Q: What does r2SCAN+D3(BJ) give for ordered AlSe0.5S0.5 (Cm)?
A: The energy of formation is -0.87 eV/atom.

Q: What does DFT (PBEsol) give for intermetallic Zr3In2Ga (P4/mmm) (-2.25% [100] uniaxial strain)?
A: The volume is 20.0 Å³/atom.

Task: estimate the revTPSS result for UTcC2 (Pnma) (+4.5% shear strain between [001] and [100]).
Answer: theoretical band gap 0.00 eV

Q: What does r2SCAN meta-GGA give for Na3Mn2SbO6 (C2/m)?
A: The volume is 11.6 Å³/atom.
Measurements on it find a volume of 11.72 Å³/atom (298 K, diffraction).

Q: What does SevenNet-0 (machine-learned potential) give for PtHgF6 (R-3) (-1.6% uniaxial strain along [0001])?
A: The volume is 15.0 Å³/atom.

Task: estimate the r2SCAN meta-GGA result for PtCuPTe2 (Cmc21) (+1% biaxial strain in the (100) plane).
Answer: longest distance from Te to its first shell of neighbours 2.735 Å and strain normal to the (100) plane -0.867 %

Q: What does rev-vdW-DF2 give for ordered SrPb2O2Br0.5Cl1.5 (P1) ((001) plane strained biaxially by -3%, remaining dimensions unchanged)?
A: The hole mass (harmonic mean over directions) is 2.171 m_e, the energy relative to the unstrained cell is 10.64 meV/atom and the mean in-plane stress, positive in tension is -2.304 GPa.

Q: What does r2SCAN meta-GGA give for Ca2Cu3PdGe2P2 (C2)?
A: The density is 5.828 g/cm³, the mean distance to the nearest neighbour is 2.523 Å, the lattice constant a is 5.740 Å, the lattice constant b is 10.09 Å, the lattice constant c is 5.751 Å and the β of the conventional cell is 90.45 °.

Q: What does r2SCAN meta-GGA give for intermetallic RuPt2AgCu4 (R-3m) (under biaxial strain of +1.5% in the (11-20) plane)?
A: The theoretical band gap is 0.00 eV.

Task: estimate the r2SCAN meta-GGA result for ordered Mn8Sn0.5Ge0.5 (C2/m).
Answer: density 8.812 g/cm³, mean distance to the nearest neighbour 2.327 Å, lattice constant a 8.332 Å, lattice constant b 7.556 Å, lattice constant c 7.070 Å and β of the conventional cell 115.0 °

Task: estimate the DFT (PBEsol) result for intermetallic MnFe3Ni8 (Fmmm) (sheared by +4.5% between the [001] and [010] axes).
Answer: net moment 1.32 μB/atom

Q: What does PBEsol+SOC give for intermetallic UCr2 (Fd-3m)?
A: The theoretical band gap is 0.00 eV.

Task: estimate the HSE06+D3 result for AlSeCl (Pmmn) (at 0.5 GPa).
Answer: longest distance from Cl to its first shell of neighbours 2.353 Å and change in volume -2.407 %

Task: estimate the DFT-LDA result for titanium indium lead nitride (Ti4InPbN2) (P-6m2) (under biaxial strain of -3.6% in the (0001) plane).
Answer: theoretical band gap 0.00 eV

Task: estimate the mBEEF result for W3TaS2Se4Te2 (P3m1) (P3m1 ordered phase, 4% dissimilar pairs) (remark: doubtful: it includes the strain energy of another functional's geometry).
Answer: energy relative to the P3m1 order with 0% unlike pairs -2.282 meV/atom

Task: estimate the HSE06 hybrid DFT result for copper germanium selenide (Cc) (+0.5% [100] uniaxial strain).
Answer: theoretical band gap 0.42 eV
Experimentally, unstrained Cu2GeSe3 (Cc) has a band gap of 0.81 eV (300 K, optical absorption edge).